Calculated properties

Formula, Space group, Case, experimental value, Theory, IP [eV]
cubic strontium hydride, "Fm-3m, No. 225", (111) slab, -, r2SCAN, 4.25
trigonal SrLa4Ti4O15, "P-3c1, No. 165", (0001) slab, -, PBEsol, 5.40
rock-salt SnSe, Fm-3m, (100) surface, "SnSe (orthorhombic (GeS-type, Pnma)): ionisation energy = 4.92 eV ((100) face, XPS secondary cut-off)", r²SCAN+rVV10, 4.02
cubic calcium hydride, "Fm-3m, No. 225", (111) slab, -, r2SCAN, 4.07